First-principles data

LiTi2Ir in #129 was studied in DFT-PBEsol (remark: the magnetic order is undecided), where its maximum local magnetic moment equals 0.44 Bohr magnetons, its magnetization equals 0.11 T, its magnitude of the spin polarization at the Fermi level equals 25 % and its ferromagnetic stabilization energy relative to the lowest competing magnetic order equals 0.0 meV per magnetic atom.

Within r2SCAN+U+rVV10, BiCu2O4 in I41/a is found to have a maximum local magnetic moment of 0.63 Bohr magnetons.

Ba10Ca4MnMo5O30 in I4/m was studied in r2SCAN+U, where its maximum local magnetic moment equals 4.25 Bohr magnetons, its magnetization equals 0.00 T and its ferromagnetic stabilization energy relative to the lowest competing magnetic order equals -2 meV per magnetic atom.

Y2ThNi2 in #58 was studied in DFT-r2SCAN, where its maximum local magnetic moment equals 0.11 Bohr magnetons, its magnetization equals 0.08 T, its magnitude of the spin polarization at the Fermi level equals 25 % and its ferromagnetic stabilization energy relative to the lowest competing magnetic order equals 17 meV per magnetic atom.

Within DFT-r2SCAN, spinel CuNi2S4 is found to have a maximum local magnetic moment of 0.51 Bohr magnetons, a magnetization of 0.11 T, a magnitude of the spin polarization at the Fermi level of 91 % and a ferromagnetic stabilization energy relative to the lowest competing magnetic order of 17 meV per magnetic atom.

Within DFT-r2SCAN, FeCo3B2 in #42 is found to have a maximum local magnetic moment of 2.65 Bohr magnetons, a magnetization of 1.46 T, a magnitude of the spin polarization at the Fermi level of 34 % and a ferromagnetic stabilization energy relative to the lowest competing magnetic order of 79 meV per magnetic atom.

Ni5Al6O8(AsO4)4 in C2/m was studied in r2SCAN+U (remark: the magnetic order is undecided), where its maximum local magnetic moment equals 1.69 Bohr magnetons, its magnetization equals 0.06 T and its ferromagnetic stabilization energy relative to the lowest competing magnetic order equals -6 meV per magnetic atom.

Sc4TiTaC5 in #5 was studied in DFT-r2SCAN (remark: the magnetic order is undecided), where its maximum local magnetic moment equals 0.05 Bohr magnetons, its magnetization equals 0.08 T and its magnitude of the spin polarization at the Fermi level equals 65 %.

Within DFT-r2SCAN, Sr11CaGdBi11Cu12S36 in #6 (remark: the magnetic order is undecided) is found to have a maximum local magnetic moment of 6.96 Bohr magnetons.

MnNi2InN in P-3m1 was studied in DFT-r2SCAN, where its maximum local magnetic moment equals 2.89 Bohr magnetons, its magnetization equals 0.00 T, its magnitude of the spin polarization at the Fermi level equals 0.00 % and its ferromagnetic stabilization energy relative to the lowest competing magnetic order equals -10 meV per magnetic atom.

PbMo6O12 in I4/m was studied in DFT-HSE06, where its maximum local magnetic moment equals 0.68 Bohr magnetons, its magnetization equals 0.00 T and its ferromagnetic stabilization energy relative to the lowest competing magnetic order equals -4 meV per magnetic atom.

In experiments on SrMnGe (P4/nmm), the ordered moment is 3.29 μB (powder, for Mn, neutron diffraction). Within r2SCAN+rVV10, SrMnGe in #129 is found to have a maximum local magnetic moment of 3.95 Bohr magnetons, a magnetization of 0.60 T, a magnitude of the spin polarization at the Fermi level of 36 % and a ferromagnetic stabilization energy relative to the lowest competing magnetic order of 10.7 meV per magnetic atom.

CuTi4Te8 in #156 was studied in DFT-r2SCAN (remark: the magnetic order is undecided), where its maximum local magnetic moment equals 0.31 Bohr magnetons, its magnetization equals 0.00 T, its magnitude of the spin polarization at the Fermi level equals 0.00 % and its ferromagnetic stabilization energy relative to the lowest competing magnetic order equals -1 meV per magnetic atom.

FeCo8 in I4/mmm was studied in DFT-r2SCAN, where its maximum local magnetic moment equals 2.95 Bohr magnetons, its magnetization equals 2.07 T, its magnitude of the spin polarization at the Fermi level equals 60 % and its ferromagnetic stabilization energy relative to the lowest competing magnetic order equals 175 meV per magnetic atom.

Bi12MoSb11Te35S in #1 was studied in r2SCAN+rVV10 (remark: the magnetic order is undecided), where its maximum local magnetic moment equals 2.22 Bohr magnetons, its magnetization equals 0.02 T and its ferromagnetic stabilization energy relative to the lowest competing magnetic order equals 0.0 meV per magnetic atom.

Fe2Ni3Al in #12 was studied in DFT-r2SCAN, where its maximum local magnetic moment equals 2.89 Bohr magnetons, its magnetization equals 1.20 T, its magnitude of the spin polarization at the Fermi level equals 36 % and its ferromagnetic stabilization energy relative to the lowest competing magnetic order equals 41 meV per magnetic atom.

Within DFT-r2SCAN, Mn2Co2GaAl3 in C2/m is found to have a maximum local magnetic moment of 3.16 Bohr magnetons, a magnetization of 0.00 T, a magnitude of the spin polarization at the Fermi level of 0.00 % and a ferromagnetic stabilization energy relative to the lowest competing magnetic order of -23 meV per magnetic atom.

Within DFT-r2SCAN, Fe4NiAu2 in #139 (remark: the magnetic order is undecided) is found to have a maximum local magnetic moment of 3.05 Bohr magnetons, a magnetization of 1.56 T, a magnitude of the spin polarization at the Fermi level of 65 % and a ferromagnetic stabilization energy relative to the lowest competing magnetic order of 4 meV per magnetic atom.

Within DFT-r2SCAN, Y2FeOs3Si4 in #115 is found to have a maximum local magnetic moment of 1.76 Bohr magnetons, a magnetization of 0.00 T, a magnitude of the spin polarization at the Fermi level of 0.00 % and a ferromagnetic stabilization energy relative to the lowest competing magnetic order of -15 meV per magnetic atom.

Within DFT-r2SCAN, Ba2SrLaRu2Nb2O12 in P42/nnm is found to have a maximum local magnetic moment of 0.34 Bohr magnetons, a magnetization of 0.04 T, a magnitude of the spin polarization at the Fermi level of 100 % and a ferromagnetic stabilization energy relative to the lowest competing magnetic order of 5 meV per magnetic atom.

Fe7Co4Ga in #123 was studied in DFT-r2SCAN (remark: the magnetic order is undecided), where its maximum local magnetic moment equals 3.08 Bohr magnetons, its magnetization equals 0.00 T, its magnitude of the spin polarization at the Fermi level equals 0.00 % and its ferromagnetic stabilization energy relative to the lowest competing magnetic order equals -2 meV per magnetic atom.

NiGeO3 in #148 was studied in r2SCAN+U, where its maximum local magnetic moment equals 1.70 Bohr magnetons, its magnetization equals 0.00 T and its ferromagnetic stabilization energy relative to the lowest competing magnetic order equals -3 meV per magnetic atom.

Na5Al32Ge4 in P4mm was studied in r2SCAN+rVV10 (remark: the magnetic order is undecided), where its maximum local magnetic moment equals 0.06 Bohr magnetons, its magnetization equals 0.01 T and its magnitude of the spin polarization at the Fermi level equals 1 %.

Ca16La7BeSb8O48 in P1 was studied in DFT-r2SCAN (remark: the magnetic order is undecided), where its maximum local magnetic moment equals 0.11 Bohr magnetons, its magnetization equals 0.01 T and its magnitude of the spin polarization at the Fermi level equals 79 %.

Within r2SCAN+U, Fe2W2MoO12 in #14 (remark: the magnetic order is undecided) is found to have a maximum local magnetic moment of 4.04 Bohr magnetons, a magnetization of 0.00 T and a ferromagnetic stabilization energy relative to the lowest competing magnetic order of -5 meV per magnetic atom.

Within DFT-HSE06, La12AgCu11O36 in #2 (remark: the magnetic order is undecided) is found to have a maximum local magnetic moment of 0.99 Bohr magnetons and a magnetization of 0.00 T.

La4Ni2O9 in #134 was studied in DFT-r2SCAN, where its maximum local magnetic moment equals 0.85 Bohr magnetons, its magnetization equals 0.00 T and its ferromagnetic stabilization energy relative to the lowest competing magnetic order equals -2 meV per magnetic atom.

Measurements on Co0.1Ni0.9 (alloy, fcc, Fm-3m) find a saturation moment per atom of 0.712 μB (298 K). Within DFT-r2SCAN, CoNi9 in #63 is found to have a maximum local magnetic moment of 2.06 Bohr magnetons, a magnetization of 0.94 T, a magnitude of the spin polarization at the Fermi level of 74 % and a ferromagnetic stabilization energy relative to the lowest competing magnetic order of 52 meV per magnetic atom.

Within r2SCAN+U, NiSc2O4 in P4122 is found to have a maximum local magnetic moment of 1.70 Bohr magnetons, a magnetization of 0.00 T and a ferromagnetic stabilization energy relative to the lowest competing magnetic order of -1 meV per magnetic atom.

TlTi2OTe2 in #123 was studied in DFT-r2SCAN, where its maximum local magnetic moment equals 0.67 Bohr magnetons, its magnetization equals 0.00 T, its magnitude of the spin polarization at the Fermi level equals 0.00 % and its ferromagnetic stabilization energy relative to the lowest competing magnetic order equals -61.9 meV per magnetic atom.

Ca2FeO3I in #129 was studied in r2SCAN+rVV10, where its maximum local magnetic moment equals 3.60 Bohr magnetons, its magnetization equals 0.00 T and its ferromagnetic stabilization energy relative to the lowest competing magnetic order equals -259 meV per magnetic atom.

Within DFT-r2SCAN, GdAg8Hg16Ga7S32 in #111 (remark: the magnetic order is undecided) is found to have a maximum local magnetic moment of 6.96 Bohr magnetons, a magnetization of 0.05 T and a ferromagnetic stabilization energy relative to the lowest competing magnetic order of 0.0 meV per magnetic atom.